DFT results

## Na2ZnBr4 [Pnma], +1.6% biaxial strain in the (001) plane, other dimensions held
GGA-PBEsol results
average nearest-neighbor distance ⟨dNN⟩: 2.564 Å
shortest bond length from Na to its first coordination sphere: 2.942 Å
longest Na bond length in the first coordination shell: 3.029 Å

## F4InMn [P-43m]
LDA+U results
remark: not the ground state
magnetic moment per atom: 0.75 μ_B/atom

## PbZrO3 (lead(II) zirconate) [P4mm]
DFT-LDA results
V/N: 14.1 Å^3/atom
experiment: PbZrO3 (Pbam): volume = 14.27 Å³/atom (100 K, diffraction)

## hcp hafnium metal
r²SCAN results
calculated energy gap: 0.00 eV
experiment: band gap = 0 eV (a metal, no gap)

## LaFeO3 [Pm-3m]
r²SCAN results
magnetic moment per atom: 0.81 μ_B/atom
experiment: LaFeO3 (orthorhombic perovskite, Pnma): saturation moment per atom = 0.0088 μB (single crystal, in a saturating field, weak ferromagnetic moment of canted antiferromagnet)

## ordered InP0.5As0.5 [Pm]
SevenNet-l3i5 (machine-learned potential) results
V/N: 28.0 Å^3/atom

## HfSnTi2O8 [P2]
r²SCAN0 results
calculated energy gap: 5.86 eV

## O4PtRu [Cmmm]
GGA-PBEsol results
a-axis lattice constant: 6.362 Å
lattice parameter b: 6.365 Å
unit-cell edge length c: 3.136 Å
density: 9.419 g/cc
average nearest-neighbor distance ⟨dNN⟩: 1.954 Å
shortest bond length from Pt to its first coordination sphere: 1.985 Å

## Ge5Si [P3m1], +0.75% equibiaxial strain in (11-20)
GGA-PBEsol results
strain energy: 1.294 meV atom⁻¹
average in-plane normal stress (+ tensile, − compressive): 1.237 GPa

## Ag5NiSn2 [Pmm2]
PET-OMat-S (machine-learned potential) results
V/N: 18.3 Å^3/atom

## CdMoS6Sr2 [I4/m]
DFT-LDA results
density of states within about 0.2 eV of the Fermi energy: 0.674 states/eV per atom
maximum local spin moment: 0.003 Bohr magnetons

## Ge3Hf3N8 [Pm]
GGA-PBE results
calculated energy gap: 1.65 eV

## B2 PdCu [Pm-3m]
GGA-PBEsol results
remark: without LO-TO splitting
maximum zone-center phonon frequency (no LO-TO splitting): 223 cm-1

## Ga2Hf3W3 [R32], +0.5% equibiaxial strain in (0001)
GGA-PBE results
density of states within about 0.2 eV of the Fermi energy: 1.029 states/eV per atom
strain energy: 0.515 meV atom⁻¹
average in-plane normal stress (+ tensile, − compressive): 1.101 GPa

## Ca2O5Te [C2/c], in the unit cell of Pb2TeO5
GGA-PBEsol results
average electron effective mass: 0.44 m0

## InO3Sc [R3c], -0.5% equibiaxial strain in (10-10)
GGA-PBEsol results
lowest optical phonon frequency at Γ (imaginary shown as negative): 140.2 cm-1